First-principles data

PET-OMat-S (machine-learned potential) predicts that Zn4Se3Te in #160 has a cell volume per atom of 25.1 A^3/atom.

PBEsol predicts that Al3PN2 in #156 has a cell volume per atom of 13.2 A^3/atom.

LDA gives tantalum trialuminide in #123 a cell volume per atom of 16.0 A^3/atom. Measurements on TaAl3 (I4/mmm) find a volume of 15.75 Å³/atom (293 K, diffraction).

PBEsol gives BaSrCdAs2 (barium strontium cadmium arsenide) in #36 (-2% equibiaxial strain in (001)) a cell volume per atom of 28.9 A^3/atom.

LDA predicts that CdGePAs in #24 has a cell volume per atom of 22.9 A^3/atom.

LDA gives cubic barium zirconate in #221 a cell volume per atom of 14.3 A^3/atom. When BaZrO3 (Pm-3m) is measured, the volume is 14.73 Å³/atom (diffraction).

MS-PBEl predicts that intermetallic ZrZnIn2 in #123 (at 1.5 gigapascals) has a cell volume per atom of 19.7 A^3/atom.

MACE-MPA-0 (machine-learned potential) gives V2TiMoSi4 in Pmm2 a cell volume per atom of 13.8 A^3/atom.

rMS-RPBEl predicts that W6GeSi in Pm-3 has a cell volume per atom of 15.0 A^3/atom.

PBEsol gives half-Heusler NaCdAs a cell volume per atom of 23.1 A^3/atom. When NaCdAs (Pnma) is measured, the volume is 22.71 Å³/atom (diffraction).

PBEsol gives ScTi2TaO8 (scandium titanium tantalum oxide) in #119 a cell volume per atom of 11.7 A^3/atom.

BEEF-vdW predicts that LaAuSe2 in Pnnm has a cell volume per atom of 29.6 A^3/atom.

r2SCAN predicts that Ge4Sn3C in #6 has a cell volume per atom of 23.9 A^3/atom.

HSE06 gives BaPt4Cd in F-43m (+2% biaxial strain in the (001) plane) a cell volume per atom of 19.8 A^3/atom.

r2SCAN predicts that AlSb in F-43m (+2% biaxial strain in the (111) plane) has a cell volume per atom of 30.4 A^3/atom. In experiments on unstrained AlSb (F-43m), the volume is 28.86 Å³/atom (diffraction).

LAK predicts that Hf2CSb in #194 has a cell volume per atom of 17.7 A^3/atom.

LDA predicts that Mg2Ag6B (magnesium silver boride) in #225 has a cell volume per atom of 15.8 A^3/atom.

r2SCAN gives GaBP2 in #156 a cell volume per atom of 15.8 A^3/atom.

LDA gives VTaGe4 (vanadium tantalum germanide) in #12 (at 20 gigapascals) a cell volume per atom of 13.6 A^3/atom.

r2SCAN gives CsRbAuP (cesium rubidium gold phosphide) in #11 a cell volume per atom of 33.3 A^3/atom.

optPBE-vdW gives Tl2SBr2Cl4 in #139 a cell volume per atom of 28.4 A^3/atom.

LAK predicts that intermetallic TaW4Mo in #164 has a cell volume per atom of 16.8 A^3/atom.

WC predicts that intermetallic Hf2NbPt in #225 has a cell volume per atom of 18.0 A^3/atom.

r2SCAN gives Sc2YAlO6 (scandium yttrium aluminum oxide) in #148 a cell volume per atom of 11.8 A^3/atom.